cubic SrAg6O8 (Fm-3m, No. 225); r2SCANh; E_f -0.4 eV/atom
orthorhombic Mn4NCl5 (C222, No. 21); r2SCAN+U+rVV10; volume 22 Å3/atom
cubic Rb2LiAlF6 (Fm-3m, No. 225); PBEsol; E_f -3.2 eV/atom
rhombohedral Li4In (R-3m, No. 166); derived from the RPA on formation and cohesion (on PBEsol's orbitals); RPA formation energy per Li atom -0.26 eV
MgGaSe2Br (P-3m1); r2SCAN+rVV10; volume 25 Å3/atom
FeVO3(OH) (Pmn21); r2SCAN+U; volume 10 Å3/atom
trigonal TlAg3S2 (P-3m1, No. 164); PBE; theoretical E_gap 1.4 eV
triclinic MgZr5V4F30 (P-1, No. 2); r2SCAN+U; magnetization M 0.0 μ_B/atom
orthorhombic Mn2Rh3Ge (Immm, No. 71); r2SCAN+rVV10; volume 14 Å3/atom
cubic U3Ni3Sb4 (I-43d, No. 220); r2SCAN+rVV10; exothermicity of the reaction with ice 1.86 eV per molecule
rhombohedral PbS (lead sulphide) (R3, No. 146); r2SCAN+rVV10; magnetization M 0.0 μ_B/atom
1T-TiTe2 (P-3m1); PBE; volume 29 Å3/atom; vs measured: volume = 26.76 Å³/atom (diffraction)
orthorhombic TlCuThSe3 (Cmcm, No. 63); r2SCAN; electronic part of the relative permittivity at the r²SCAN level 7.49
tetragonal MgNb2N4 (P4_12_12, No. 92); r2SCAN; density 5.11 g/cc; energy relative to competing phases 27 meV per atom; crystal binding energy relative to isolated atoms 5.94 eV/atom
hexagonal LaRu3B2 (P6/mmm, No. 191); PBE; density 9.35 g/cc; energy relative to competing phases 30 meV per atom; crystal binding energy relative to isolated atoms 6.56 eV/atom; N(EF) 0.65 per eV per atom
monoclinic TiAs2Se5 (C2, No. 5); vdW-DF-cx; E_f -0.5 eV/atom